GGA-PBEsol run on sphalerite-type CdSe, -1.2% equibiaxial strain in (110) finished: cell volume per atom = 28 A^3/atom; vs experiment: unstrained CdSe (P63mc): volume 28.05 Å³/atom (diffraction)
optPBE-vdW run on Ga5N3P2 (R-3m) finished: electronic density of states near the Fermi level (within about 0.2 eV) = 0.235 states/eV per atom
r²SCAN run on Ge3C (R-3m) finished: cell volume per atom = 17 A^3/atom
r²SCAN run on SnGe7C2 (I-4m2) finished: cell volume per atom = 19 A^3/atom
optPBE-vdW run on V3S5Se (P3m1) finished: cell volume per atom = 19 A^3/atom
r²SCAN-L run on TiB (Cmcm) finished: formation energy per atom = -0.8 eV atom⁻¹; vs experiment: TiB (Pnma): formation enthalpy -160 kJ/mol (298 K)
HSE06+D3 run on MgOBr (C2/m) finished: computed VBM–CBM gap = 4.0 eV
optB86b-vdW run on LiLa2NbO6 (R3) finished: hole eff. mass (directional harmonic avg.) = 1.403 m₀
HISS run on WF3 (C2/m) finished: computed lowest direct bandgap = 1.285 eV
r²SCAN run on zincblende GaN, +4.5% shear deformation between [110] and [001] finished: static k value = 10; vs experiment: unstrained GaN (zincblende, F-43m): static permittivity 9.4 (300 K)
SevenNet-0 (machine-learned potential) run on ZrRuFePb (F-43m) finished: bulk elastic modulus = 157 GPa
GGA-PBEsol run on Al7P2N3Sb2 (R3m) (remark: without LO-TO splitting) finished: highest-frequency Γ mode without LO–TO splitting = 740 cm-1